First-principles data

LDA predicts that CuBr-IV (P4/nmm) (remark: without LO-TO splitting) has a highest-frequency Γ mode without LO–TO splitting of 185 1/cm. As measured, CuBr (F-43m) has a highest zone-centre phonon of 135 cm⁻¹ (77 K, inelastic neutron scattering).
PBEsol gives LuPd4P2 (P42/mnm) (remark: without LO-TO splitting) a highest-frequency Γ mode without LO–TO splitting of 369 1/cm.
PBE gives Nb3CN2 (C2/m) (remark: without LO-TO splitting) a highest-frequency Γ mode without LO–TO splitting of 672 1/cm.
PBEsol predicts that HfSi2GeO8 (P-1) (remark: without LO-TO splitting) has a highest-frequency Γ mode without LO–TO splitting of 854 1/cm.
PET-OMAD-S (machine-learned potential) gives Pd2ZnBi (Fm-3m) (remark: without LO-TO splitting) a highest-frequency Γ mode without LO–TO splitting of 123 1/cm.
PBE predicts that hexagonal cesium magnesium chloride (P63/mmc) (biaxially strained by -0.5% in the (0001) plane) (remark: without LO-TO splitting) has a highest-frequency Γ mode without LO–TO splitting of 362 1/cm.
PET-OMat-S (machine-learned potential) gives GaAl6Sb7 (I-4m2) (remark: without LO-TO splitting) a highest-frequency Γ mode without LO–TO splitting of 330 1/cm.
PBEsol predicts that ordered Ge0.75Si0.25 (P-6m2) (+3% uniaxial strain parallel to [0001]) (remark: without LO-TO splitting) has a highest-frequency Γ mode without LO–TO splitting of 386 1/cm.
LDA predicts that InBN2 (P-4m2) (+0.5% uniaxial strain parallel to [110]) (remark: without LO-TO splitting) has a highest-frequency Γ mode without LO–TO splitting of 895 1/cm.
PBE gives WMoO6 (P4mm) (at 3 GPa) (remark: without LO-TO splitting) a highest-frequency Γ mode without LO–TO splitting of 1005 1/cm.
PBE+D3(BJ) gives ordered AlAs0.5Sb0.5 (R3m) (under +4.5% shear between [1-100] and [0001]) (remark: without LO-TO splitting) a highest-frequency Γ mode without LO–TO splitting of 361 1/cm.
GFN1-xTB (tight binding) gives InAl2BP4 (P3m1) (+0.75% uniaxial strain along [0001]) (remark: without LO-TO splitting) a highest-frequency Γ mode without LO–TO splitting of 635 1/cm.
PBE predicts that Sr2LaNbO6 (P4/mmm) (remark: without LO-TO splitting) has a highest-frequency Γ mode without LO–TO splitting of 760 1/cm.
RPBE gives CdHg2S3 (Imm2) (remark: without LO-TO splitting) a highest-frequency Γ mode without LO–TO splitting of 286 1/cm.
PBE+D3(BJ) predicts that SnWS4 (P-6m2) (remark: without LO-TO splitting) has a highest-frequency Γ mode without LO–TO splitting of 402 1/cm.
PBE predicts that OsPt2 (Immm) (remark: without LO-TO splitting) has a highest-frequency Γ mode without LO–TO splitting of 167 1/cm.
PET-OMat-S (machine-learned potential) predicts that Al3As2Sb (Imm2) (remark: without LO-TO splitting) has a highest-frequency Γ mode without LO–TO splitting of 343 1/cm.
PET-MAD-S 1.6 (machine-learned potential) predicts that YPt2CdP (P4/nmm) (remark: doubtful: it relaxed to a cell whose proportions differ from the given one's by over 8%; without LO-TO splitting) has a highest-frequency Γ mode without LO–TO splitting of 299 1/cm.
PET-OMAD-S (machine-learned potential) predicts that In4GaAlP6 (P3m1) (remark: without LO-TO splitting) has a highest-frequency Γ mode without LO–TO splitting of 423 1/cm.
LDA predicts that ordered In0.5Ga0.5P0.5As0.5 (R3m) (remark: without LO-TO splitting) has a highest-frequency Γ mode without LO–TO splitting of 322 1/cm.
PET-MAD-S 1.6 (machine-learned potential) predicts that Ge2SSe (R-3m) (remark: without LO-TO splitting) has a highest-frequency Γ mode without LO–TO splitting of 185 1/cm.
LDA gives rock salt lead telluride (Fm-3m) (remark: without LO-TO splitting) a highest-frequency Γ mode without LO–TO splitting of 47 1/cm. Measurements on it find a highest zone-centre phonon of 31.7 cm⁻¹ (a transverse optical mode, at 300 K).
PET-MAD-S 1.6 (machine-learned potential) predicts that Al3PN4 (P3m1) (remark: without LO-TO splitting) has a highest-frequency Γ mode without LO–TO splitting of 804 1/cm.
PET-OMat-S (machine-learned potential) predicts that Ru2NiCo (R-3m) (remark: without LO-TO splitting) has a highest-frequency Γ mode without LO–TO splitting of 244 1/cm.